Computed values

According to PBEsol, thortveitite-type In2Ge2O7 (+2.4% [001] uniaxial strain) has a lattice parameter a of 6.613 Å, a lattice parameter b of 8.784 Å, a c-axis lattice parameter of 5.079 Å, a crystal density of 5.606 g/cm3, a mean NN distance of 1.827 Å and a minimum first-shell distance around In of 2.121 Å. Experiment gives In2Ge2O7 (C2/m) a = 6.647, b = 8.773, c = 4.918 Å (300 K, X-ray diffraction, on the paper's own axes).
At the PBEsol level, Mo3ReS8 in #25 shows a density of states within about 0.4 eV of the Fermi energy of 0.278 states/eV per atom.
According to PBEsol, CoPdSi4 in #141 has a crystal density of 5.493 g/cm3, a mean NN distance of 2.341 Å, a lattice parameter a of 5.612 Å, a c-axis lattice parameter of 10.66 Å and an average Pd-site bond length (8 nearest neighbors) of 2.470 Å.
At the r2SCAN level, CsHg4As3 in P4/mmm (remark: without LO-TO splitting) shows a highest Γ-point phonon frequency of 131 1/cm.
At the rev-vdW-DF2 level, Bi2SbGaTe6 in #8 shows a lattice parameter a of 20.50 Å, a lattice parameter b of 4.287 Å, a c-axis lattice parameter of 7.489 Å, a crystal density of 7.014 g/cm3, a mean NN distance of 2.960 Å and a lattice parameter β (conventional cell) of 98.36 degrees.
According to PBE+D3(BJ), ordered TiS1.5Se0.5 in #156 has a C33 of 57.76 GPa and a C44 of 21.26 GPa.
At the LDA (VWN) level, MnS in #194 (remark: not the ground state; doubtful) shows a mean carrier speed at the Fermi energy of 3.671 10⁵ m/s.
At the PBE level, SiO2 in P6222 shows a static εr of 4.5. Measurements on SiO2 (amorphous, fused quartz) find a static permittivity of 3.9 (at 1 MHz).
At the MACE-MPA-0 (machine-learned potential) level, MgSiAs2 in #166 shows a bulk elastic modulus of 74 GPa.
At the GFN1-xTB (tight binding) level, ordered AlP0.75As0.25 in #6 shows a bulk elastic modulus of 69 GPa.
According to PBE, K2TaSbO6 in P4/mmm has an electron effective mass m* of 0.22 mₑ.
At the mBJ level, BiSbSe3 in #9 shows a hole effective mass mh* harmonically averaged over directions of 0.552 mₑ.